Simulation summary

With DFT (r2SCAN), we obtain for a V_Hf⁰ center in Y₂HfRh₂ [P4/mbm] (periodic cell with 30 atoms) a density of states within about 0.4 eV of the Fermi energy of 0.672 states/eV per atom.
Calculations on a Baᵢ⁰ center in BaCu₃S₃ [R3̄] (28-atom supercell, referenced to the pure elements) with DFT (PBEsol) yield an E_form of -3.3 eV.
Calculations on Nb2Sn3Pb [Fdd2] with DFT (PBEsol) yield a v_L (polycrystal) of 4.303 km/s, a transverse wave speed c_T in a polycrystalline solid of 2.333 km/s and a Debye temperature from elastic constants of 275.2 K.
Calculations on an Au_Ag center in WPd₂Ag [P4/mmm] (doped with 25% gold) with DFT (r2SCAN) yield a density of states within about 0.4 eV of the Fermi energy of 0.536 states/eV per atom.
With r²SCAN+rVV10, we obtain for Mn substituting for Si in orthorhombic MgSiN2 [Pna21] (1 in 8) a total spin magnetic moment of the cell of 3 μB and a maximum atom-resolved spin moment of 2.701 μB.
Calculations on a Hᵢ⁰ center in La₃Au₂Ag₃ [P6̄2m] (24-atom supercell, referenced to the pure elements) with hybrid DFT (HSE06) (remark: doubtful: it includes the strain energy of another functional's geometry) yield an E_form of -0.4 eV.
Calculations on Mg₂Al₃GaTe₈ [C2] with revTPSS (remark: doubtful: it includes the strain energy of another functional's geometry) yield a ΔE_mix vs. I4̄ MgGa₂Te₄ and I4̄ MgAl₂Te₄ of 1.032 meV atom⁻¹.
With hybrid DFT (HSE06), we obtain for SrLa2S2F4 [I4/mmm] a cell length a of 4.054 Å and a unit-cell parameter c of 19.79 Å.
With HSE12s, we obtain for K4Sc2In2PO7 [P1] (middle pair) a calculated largest eigenvalue gap in the neighborhood of the Fermi level of 2.477 eV and a calculated ε(lowest unoccupied) − ε(highest occupied) of 2.477 eV.
Calculations on a film with its surfaces parallel to the (100) planes of Fe₄Pd₄Ni₅ (≈9-Å-thick layer, indices in the ordered crystal's lattice basis) with OFR2 yield a workfunction of 4.5 eV.
With WC, we obtain for the (110) YSc₂Al surface [P4mm] (11.7-Å-thick slab) (remark: doubtful: it includes the strain energy of another functional's geometry) an E_surf of 1.2 J m-2.
With r²SCAN+rVV10, we obtain for Cu2ZnGeS3Te [Cm] a calculated largest eigenvalue gap in the neighborhood of the Fermi level of 0.459 eV and a calculated ε(lowest unoccupied) − ε(highest occupied) of 0.459 eV.
Calculations on a Hf_Ca center in CaLaIr [Pnma] (1/8 substitution) with SevenNet-0 (machine-learned potential) (remark: doubtful: it relaxed to a cell whose proportions differ from the given one's by over 8%) yield a ΔE_sub of 0.4 eV.
Experiment gives YbBr2 (Pnnm) a volume of 33.46 Å³/atom (diffraction). Calculations on YbBr₂ [Pbca] with MACE-MPA-0 (machine-learned potential) yield a mean atomic volume of 29 Å³/atom.
With DFT (r2SCAN), we obtain for the (010) TaNbMo₂ surface [Cmm2] (6.9-Å-thick slab) an E_surf of 2.8 J m-2.
Calculations on a Sbᵢ⁰ center in In₃Al₄AsSb₆ [R3m] (42-atom supercell, referenced to the pure elements) with DFT (r2SCAN) yield an E_form of 3.3 eV.
With rVV10, we obtain for an atomically thin sheet of YBr₃ [R3̄] (3-layer stack) a directionally averaged hole effective mass (harmonic mean) of 4.044 m_e.
Calculations on Mg₄SnGeO₈ [F4̄3m] with r²SCAN+D3(BJ) yield a formation energy from the elements of -2.6 eV/atom.
With DFT (r2SCAN), we obtain for the (101) surface of Si4C [I41/amd] (10.4 Å film) an average nearest-neighbour interatomic distance of 2.064 Å, a slab thickness between the outermost nuclei of 9.470 Å and a minimum nearest-neighbour distance of 1.831 Å.
With DFT (r2SCAN), we obtain for IrCo₈ [I4/mmm] a density of states within about 0.2 eV of the Fermi energy of 0.721 states/eV per atom, a spin polarization P close to the Fermi level of -61.58 %, a polycrystalline shear modulus in the Voigt-Reuss-Hill approximation of 102.8 GPa, a Hill Young's modulus E_H of 265.5 GPa, a C11 of 392.8 GPa and a C12 of 76.90 GPa.
Calculations on Y4Mg6SiGe3 [P1] with DFT (PBEsol) yield a formation energy from the elements of -0.5 eV/atom.
Calculations on a Pb_Si center (site 1 of 8) in GeSi₈C [R3m] (1/32 substitution) with DFT (r2SCAN) yield a ΔE_sub of 1.9 eV.
With N12, we obtain for the (101) Sc₃Pd₂ surface [P4/mmm] (12.8-Å-thick slab) (remark: doubtful: it includes the strain energy of another functional's geometry) an E_surf of 1.6 J m-2.
Calculations on La₄ZrTi₃Si₄ [I4̄2m] with TPSS (remark: doubtful: it includes the strain energy of another functional's geometry) yield a formation energy from the elements of -0.6 eV/atom.